TiN (space group P63/mmc) (started as wurtzite) was studied in DFT (PBEsol), where its D(E) averaged from about 0.2 eV below to about 0.2 eV above EF equals 0.478 states/eV per atom, its Fermi-surface average of vF equals 4.945 10⁵ m/s, its directionally averaged bare plasma frequency equals 5.635 eV, its Drude plasma frequency for light polarized in the basal plane equals 5.269 eV, its Drude plasma energy ħω_p along the c axis equals 6.303 eV and its ρ0λ averaged over transport directions equals 8.514 10⁻¹⁶ Ω m². Experiment gives TiN (Fm-3m) a plasma energy of 7 eV.

CsKLiInCl₆ (space group P3m1, #156) was studied in r2SCAN+D3(BJ)-ATM (remark: doubtful: the cell and its end members may not have kept one structure), where its formation energy referenced to the P3̄m1 phases of Cs₂LiInCl₆ and K₂LiInCl₆ equals 3.104 meV/atom.

CaGaAlSe₂S₂ (space group P2₁, #4) ((010)-plane biaxial strain: +1.6%) was studied in Hartree-Fock, where its calculated band gap equals 8.77 eV.

YPt₂Cu (space group I4/mmm, #139) was studied in DFT (PBEsol), where its heat of formation equals -0.74 eV/atom.

RbK₂LaBr₆ (space group R3, #146) was studied in rSCAN (remark: doubtful: it includes the strain energy of another functional's geometry), where its heat of formation equals -2.20 eV/atom.

Ta3ZrW2 (space group P4/mmm) (+3% uniaxial strain along [001]) was studied in vdW-DF3-opt1, where its softest optical mode frequency at q = 0 (negative if unstable) equals 60.94 cm^-1.

FeGa (space group Cmcm, #63) was studied in vdW-DF2 (remark: not the ground state), where its D(E) averaged from about 0.2 eV below to about 0.2 eV above EF equals 0.748 states/eV per atom, its Fermi-surface average of vF equals 3.203 10⁵ m/s, its spin polarization P close to the Fermi level equals -43.65 % and its highest spin moment of any atom equals 1.988 μB.

Co2HfSi2 (space group I4/mmm) was studied in r2SCAN meta-GGA, where its ρλ figure of merit for c-axis transport equals 8.517 10⁻¹⁶ Ω m².

Zr₃PdAu₅Al₃ (space group Imm2, #44) was studied in DFT (PBEsol), where its volume equals 17.5 Å^3/atom.

CsMg4SbBi2 (space group P4/mmm) was studied in r2SCAN+D3(BJ)-ATM (remark: doubtful), where its mean electronic dielectric constant ε∞ equals 8.502 and its isotropically averaged refractive index n(λ → ∞) equals 2.916.

Within HSE06 hybrid DFT, Ca₂GeSe₃ (space group P3̄m1, #164) is found to have a calculated minimum direct energy gap of 2.194 eV and a hole effective mass (harmonic mean over directions) of 0.784 m0.

Within DFT (PBEsol), InGa2AlN2As2 (space group Cm) is found to have a Debye temperature (elastic) of 371.2 K.

Within r2SCAN meta-GGA, ZnGaAsS (space group R3m, #160) (remark: without LO-TO splitting) is found to have a highest optical phonon frequency at Γ of 309 cm^-1.

Mg₃V₂O₈ (space group Cmce, #64) was studied in r2SCAN meta-GGA, where its static dielectric constant ε0 equals 9.0. Experimentally, Mg3V2O8 (Cmce) has a static permittivity of 9.59 (polycrystal, microwave measurement at 13.69 GHz).

Cs₂AgIrCl₆ (space group P3̄m1, #164) was studied in DFT (PBEsol), where its softest optical mode frequency at q = 0 (negative if unstable) equals 41.86 cm^-1.

Within PET-OMAD-S (machine-learned potential), LaSbS₂F₂ (space group Pmn2₁, #31) ((001)-plane biaxial strain: +1.5%) is found to have an E_strained − E_unstrained of 4.108 meV/atom and a mean in-plane normal stress in the tension-positive convention of 1.633 GPa.